Simulation summary

Compound; Space group; Case; experiment; Theory; Remark; Ionization potential (IP) [eV]
ordered Al0.25In0.75Se; P1; ultrathin sheet, layer count 2; -; rVV10; doubtful; 5.52
ordered Ga0.5Al0.5P (11-20); P3m1; 7.8 Å thin film; -; SCAN; -; 5.99
zinc-blende InSb (110); F-43m; 9.4 Å thin film; ionisation energy = 4.77 eV (single crystal, (110) face, 300 K, p-type, 5e14 cm-3, photoelectric emission); GGA-PBEsol; -; 4.49
ordered In0.5Ga0.5As (11-20); P3m1; 6.2 Å thin film; -; GGA-PBEsol; -; 5.25
chalcopyrite ZnSnP2 (110); I-42d; 6.0 Å thin film; ZnSnP2 (I-42d): ionisation energy = 5.2 eV; GGA-PBEsol; -; 5.19
rhombohedral MoS2; -; ultrathin sheet, layer count 2; MoS2 (2H monolayer, P63/mmc): ionisation energy = 6.02 eV (monolayer, UPS); HSE06@PBE; doubtful; 5.61
Cd2ZnSTe2; Cm; (010) surface, 8.8 Å film; -; PBE0@PBE; -; 6.45
A7 Sb (11-20); -; 6.6 Å thin film; -; GGA-PBE; -; 4.69
Sn3GeS4Se4; P3m1; ultrathin sheet, 1 layer thick; -; PBE+D3(BJ); doubtful; 6.19
WSeS; -; ultrathin sheet; -; GGA-PBE; doubtful; 5.12
ordered Zr0.5Ti0.5O2 (001); P2/c; 7.6 Å thin film; -; HSE; -; 7.08
GeBi2Te4; -; ultrathin sheet; -; HSE06@PBE; doubtful; 5.36
BaHfS3 (11-20); P3m1; 4.4 Å thin film; -; GGA-PBEsol; -; 5.40
Ga2Al2P3Cl3; -; thin (100)-oriented layer, ca. 10 Å thick, in the ordered crystal's own setting; -; LDA; -; 5.68
AlNbN2Br2; Pm; ultrathin sheet, 1 layer thick; -; HSE06@PBE; -; 6.18
ZrO2 (100); P4_2/nmc; 7.2 Å thin film; -; GGA-PBEsol; -; 6.08
ordered Zn0.5Cd0.5O; -; thin (110)-oriented layer, t_film ≈ 9 Å, surface ∥ parent {100}_cubic, outermost Cd → Ca; -; HSE03; -; 4.53
InGaAlAs3; P3m1; (11-20) surface, 8.3 Å film; -; HSE; -; 5.51
w-BN (10-10); P6_3mc; 8.9 Å thin film; -; HSE; -; 7.18
Mg2CdZnO4; P3m1; (11-20) surface, 8.2 Å film; -; LDA; -; 5.91
NaGaTe2 (101); I4/mcm; 13.0 Å thin film; -; r²SCAN; -; 5.18
RbLiO (11-20); P6_3/mmc; 5.1 Å thin film; -; PBE+D3(BJ); -; 2.61
CuInPI (11-20); R3m; 6.2 Å thin film; -; HSE06+D4; -; 5.51
K2SiF6; -; (110) film, about 12 Å thick, with Br for the outermost F; -; LDA; -; 4.30